DFT results

Formula; Symmetry; System; Theory; Remark; Result; observed
HgMn3Se3Te; P3m1; magnetic ordering: ferromagnetic; PBEsol; -; highest spin moment of any atom 4.404 μ_B; -
KLiMnCl6; P312; -; LDA; -; highest spin moment of any atom 2.757 μ_B; -
La2NiTiO6; R-3; -; HSEsol; not the ground state; highest spin moment of any atom 1.725 μ_B; La2NiTiO6 (P21/c): ordered moment 2.05 μB (for Ni, 1.5 K, neutron powder diffraction)
MgVSe2; C2/m; -; PBEsol; doubtful: differences from other cells or methods may come from unequal k-meshes, smearings or other settings; highest spin moment of any atom 2.434 μ_B; -
FePtO4; Imm2; -; HSE06; -; highest spin moment of any atom 1.763 μ_B; -
NiB2O4; C2/c; moments aligned ↑↑↓↓; r²SCAN; -; "highest spin moment of any atom 1.693 μ_B; relative energy E_rel (ferromagnetic start = 0) 0.328 meV per Ni atom"; -
VTe5; Cmcm; -; M06-SX; -; highest spin moment of any atom 1.917 μ_B; -
Heusler Cu2MnSn; -; ferromagnetic alignment; PBEsol; -; "highest spin moment of any atom 3.571 μ_B; N(E) within ~0.4 eV of EF 0.383 states/eV per atom; spin polarization around the Fermi energy -32.26 %"; Cu2MnSn (Heusler, Fm-3m): ordered moment 4.1 μB (for Mn)
Tl2VI5Br; I4mm; on the lattice of Cs2VI5Br; HSE06; -; highest spin moment of any atom 1.189 μ_B; -
Li2FeO4; Cmcm; -; PBEsol; not the ground state; highest spin moment of any atom 1.254 μ_B; -
CaTiF5; C2/c; -; N12; -; highest spin moment of any atom 0.889 μ_B; -
CaGdIrPt; Amm2; -; LDA; -; highest spin moment of any atom 6.913 μ_B; -
SrMnSb2; P4/nmm; +1.5% biaxial strain in (001), no Poisson relaxation; TPSS; -; highest spin moment of any atom 3.861 μ_B; unstrained SrMnSb2 (orthorhombic Pnma): ordered moment 3.8 μB (for Mn, neutron diffraction)
LiVC2O6; R-3; -; HSE06; -; highest spin moment of any atom 1.696 μ_B; -
Li2YbGdF8; I-4; -; r²SCAN; 4f moments left out; highest spin moment of any atom 6.755 μ_B; -
Pb4MnSe2Te3; I4mm; +1.2% (001) biaxial strain; WC; not the ground state; highest spin moment of any atom 4.612 μ_B; -
Li2MnAs2O7; C2/c; -; PBE+U; -; highest spin moment of any atom 4.610 μ_B; -
Sn2Cr3Te8; C2/m; -; M06-SX; -; highest spin moment of any atom 3.560 μ_B; -
CaFeOSe; P21; -; r²SCAN; -; highest spin moment of any atom 3.386 μ_B; CaFeOSe (Cmc21): ordered moment 3.52 μB (for Fe, 5 K, powder neutron diffraction)
RuAg2Cu3; P3m1; -; PBEsol; doubtful; highest spin moment of any atom 0.411 μ_B; -
Ca2OsBiO6; R-3; -1% (0001) biaxial strain; LDA; -; highest spin moment of any atom 1.700 μ_B; -
NbCoSe2; P-4m2; +2.4% (001) biaxial strain; HSEsol; -; highest spin moment of any atom 1.876 μ_B; -
MnCr2GeS6; R3; R3-type order, 38% pairs of dissimilar atoms; HSE06; -; highest spin moment of any atom 4.434 μ_B; -
Cs2MnF4; I4/mmm; -; WC; -; highest spin moment of any atom 4.596 μ_B; -